DFT results

C (space group Fd-3m) / r²SCAN / volume per atom: 6 A^3/atom [observed: volume 5.67 Å³/atom (303 K, diffraction)]
ordered Cd0.5Zn0.5Se (space group P-4m2) / Stillinger-Weber (force field) / volume per atom: 25 A^3/atom